Calculated properties

Within HSE06@PBE, alpha-PbO2-type SnO2 is found to have a computed band gap of 2.65 eV. Experimentally, SnO2 (Pbcn) has a band gap of 3.74 eV (film, optical transmission). monoclinic PtVTe4 (space group P2/m) (at 6 GPa) was studied in r²SCAN+rVV10, where its net moment equals 0.30 μB per atom. Within PBE, hexagonal NbCuNa2O4 (space group P-6m2) is found to have a lattice constant a of 3.493 Å, a lattice constant c of 10.48 Å, a density of 3.994 g/cm³, a mean distance to the nearest neighbour of 2.033 Å, a shortest distance from O to its first shell of neighbours of 1.887 Å and a longest distance from O to its first shell of neighbours of 2.017 Å. Within r2SCAN, cubic Ti3SiC4 (space group P-43m) (on the lattice of Sn3SiC4) is found to have a mean distance to the nearest neighbour of 2.069 Å and a mean distance from the Ti site to its 4 nearest neighbours of 2.137 Å. A sheet of SbNbC2 (+2.4% uniaxial strain in its plane, at right angles to a shortest lattice vector, other dimensions held) was studied in HSE06@PBE (remark: doubtful), where its ionization potential equals 6.02 eV. Within PBEsol, VTaSe4 (space group P-6m2) (+1.6% biaxial strain in the (0001) plane, other dimensions held) is found to have a net moment of 0.15 μB per atom. tetragonal HfTiCN (space group P4/mmm) (+1.5% biaxial strain in the (001) plane) was studied in optB88-vdW, where its volume equals 11.2 Å³ per atom. Within HSE06, a freestanding sheet of GeSe (-2% uniaxial strain in its plane, at right angles to a shortest lattice vector) is found to have an ionization potential of 4.40 eV.